With PBE+D3(BJ), we obtain for VMoSe2Te2 [P3m1] a volume of 21.8 Å³ per atom.

With GGA-PBE, we obtain for wurtzite BP [P63mc] a volume of 11.7 Å³ per atom. In the lab, BP (F-43m) shows a volume of 11.77 Å³/atom (diffraction).

With PBE+U, we obtain for monoclinic NiCr2Ag3O6 [C2/m, monoclinic] a volume of 12.4 Å³ per atom.

With GGA-PBE, we obtain for cubic V [Im-3m, cubic] (pressurized to 5 GPa) a volume of 13.1 Å³ per atom. When V (Im-3m) at ambient pressure is measured, the volume is 13.73 Å³/atom (diffraction).

With MACE-MPA-0 (machine-learned potential), we obtain for trigonal AlNbHfC [P-3m1, trigonal] a volume of 15.7 Å³ per atom.

With PET-MAD-S 1.6 (machine-learned potential), we obtain for hexagonal ordered Hf0.5Zr0.5 [P-6m2, hexagonal] (ε_biax = +1% in the (0001) plane) a volume of 23.4 Å³ per atom.

Calculations on tetragonal Nb2Ta2CN3 [I4/mmm, tetragonal] (ε_biax = +1.5% in the (001) plane) with PET-OMAD-S (machine-learned potential) yield a volume of 10.9 Å³ per atom.

Calculations on rhombohedral GeGaSbS4 [R3m, rhombohedral] with rev-vdW-DF2 yield a volume of 21.4 Å³ per atom.

With r2SCAN+rVV10, we obtain for CdSb4Te7 [P-3m1] a volume of 31.9 Å³ per atom.

Calculations on orthorhombic NiMn5P4 [Cmc2_1, orthorhombic] with GGA-PBE yield a volume of 11.8 Å³ per atom.

Calculations on cubic InTl2LiF6 [Fm-3m, cubic] (+1% axial strain in the [001] direction) with PET-OMAD-S (machine-learned potential) yield a volume of 14.7 Å³ per atom.

Calculations on YPbPS [P4/mmm] (-1.5% biaxial strain in the (001) plane) with GGA-PBE yield a volume of 24.0 Å³ per atom.

With rev-vdW-DF2, we obtain for monoclinic ordered SnS0.5Se0.5 [P2_1/c, monoclinic] a volume of 26.1 Å³ per atom.

Calculations on trigonal Ge2BiGaTe5 [P3m1, trigonal] (P3m1-ordered, unlike-pair fraction 30%) with rev-vdW-DF2 yield a volume of 29.1 Å³ per atom.

With rev-vdW-DF2, we obtain for tetragonal PbSrBr4 [P4/nmm, tetragonal] (pressurized to 4 GPa) a volume of 27.4 Å³ per atom.

With LDA+U, we obtain for orthorhombic FeNa2O3 [Cmc2_1, orthorhombic] (ε_biax = -0.5% in the (001) plane) a volume of 13.3 Å³ per atom.

Calculations on monoclinic V3NiCu2O8 [C2/m, monoclinic] with PBE+U yield a volume of 10.9 Å³ per atom.

Calculations on CuGaSSe [Ama2] with GGA-PBE yield a volume of 21.2 Å³ per atom.

Calculations on HgCdSeTe [Pmm2] (-3% biaxial strain in the (010) plane) with PBEsol+D3(BJ) yield a volume of 29.6 Å³ per atom.

With GGA-PBEsol, we obtain for orthorhombic Sb3InO4S2 [Amm2, orthorhombic] (pressurized to 8 GPa) a volume of 14.5 Å³ per atom.

With GGA-PBEsol, we obtain for orthorhombic GeTi3O8 [C222, orthorhombic] a volume of 11.2 Å³ per atom.

Calculations on tetragonal NbP [I4_1md, tetragonal] with r²SCAN yield a volume of 15.9 Å³ per atom.

Calculations on CsCl-type AuCs [Pm-3m, cubic] (+1.2% axial strain in the [001] direction) with GGA-PBE yield a volume of 42.0 Å³ per atom. Experimentally, unstrained AuCs (Pm-3m) has a volume of 38.71 Å³/atom (diffraction).

With LDA, we obtain for wurtzite CdS a volume of 24.4 Å³ per atom. When it is measured, the volume is 25.12 Å³/atom (diffraction).

Calculations on cubic Al2CoTi [Fm-3m, cubic] with EAM (force field) yield a volume of 15.7 Å³ per atom.

Calculations on Nb2CN [C2/m] with GGA-PBE yield a volume of 11.1 Å³ per atom.

With SevenNet-0 (machine-learned potential), we obtain for rhombohedral AlScO3 [R3, rhombohedral] a volume of 10.6 Å³ per atom. In experiments on AlScO3 (Pnma), the volume is 9.30 Å³/atom (293 K, diffraction).

With GGA-PBE, we obtain for monoclinic MnCdS2 [C2/m, monoclinic] (ε_biax = +1% in the (001) plane) a volume of 19.4 Å³ per atom.

Calculations on monoclinic Ni5Pd3Si8 [Pm, monoclinic] (ε_biax = +3% in the (010) plane) with GGA-PBE yield a volume of 13.4 Å³ per atom.

With GFN1-xTB (tight binding), we obtain for LiBi8InTe14 [P2/m] (-1.5% uniaxial strain along [010]) a volume of 28.8 Å³ per atom.

Calculations on trigonal Bi2Pb2Se5 [P-3m1, trigonal] with GFN1-xTB (tight binding) yield a volume of 25.9 Å³ per atom.

Calculations on GaAl3O6 [Cm] (+2% biaxial strain in the (100) plane) with GGA-PBE yield a volume of 10.2 Å³ per atom.